AlB2-type scandium diboride [P6/mmm, #191] was studied in r²SCAN, where its cohesive energy E_coh equals 6.37 eV atom⁻¹.
211 MAX phase chromium aluminum carbide was studied in rVV10, where its mean atomic volume equals 11.3 Å³ per atom.
Within LDA, rhombohedral Na3Li(SO4)2·6H2O [R3c, #161] is found to have a mean atomic volume of 8.8 Å³ per atom.
Within B3LYP, kotoite-type nickel orthoborate is found to have a ΔHf of -2.01 eV atom⁻¹.
2-MnP4 [P-1] was studied in r²SCAN0, where its computed minimum direct band gap equals 2.66 eV. In experiments on MnP4 (monoclinic 8-layer (8L), C2/c), the band gap is 0.28 eV (single crystal, thermal gap, twice the resistivity activation energy, resistivity vs temperature).
LuN [Fm-3m] was studied in optB88-vdW, where its mean atomic volume equals 13.4 Å³ per atom. Experiment gives LuN (Fm-3m) a volume of 13.53 Å³/atom (diffraction).
Within HSEsol, B1 sodium fluoride is found to have a θD of 496 K. As measured, it has a Debye temperature of 492 K (NaCl structure, 298 K, from elastic constants).
Within rev-vdW-DF2, LiFePO4 [Pnma] is found to have a spin moment per Fe atom of 3.29 μB. Measurements on it find an ordered moment of 4.09 μB (olivine, orthorhombic, for Fe, quoted from earlier work).